First-principles data

## MgAgBi (F-43m, cubic)
r²SCAN+rVV10 results
density: 7.24 g/cm³
cohesive energy: 2.57 eV/atom
states at Fermi level: 0.018 per eV per atom

## Pd3S4 (Fd-3m, cubic)
r²SCAN results
density: 5.87 g/cm³
energy above competing phases: 89 meV/atom
cohesive energy: 3.77 eV/atom
states at Fermi level: 0.28 per eV per atom

## ZrWO4 (P-42_1m, tetragonal)
r²SCAN results
calculated band gap: 0.00 eV

## ordered Sb2Se1.5S1.5 (P2_1/m, monoclinic)
G0W0 with spin-orbit coupling results
calculated band gap: 1.54 eV
experiment: Sb2Se1.5S1.5 (alloy, Pnma): band gap = 1.33 eV (nanostructure, optical absorption)

## RuWO6 (P4/m, tetragonal)
r²SCAN+rVV10 results
formation energy: -1.51 eV/atom

## Ni2ZrS4 (Cmmm, orthorhombic)
r²SCAN+rVV10 results
magnetic moment: 0.00 μB/atom

## VBN2 (P63mc), (20-21) surface
r²SCAN results
remark: may be polar
surface energy: 1.67 J/m2

## ZnSnWSe5 (P-1)
r²SCAN+rVV10 results
calculated band gap: 0.00 eV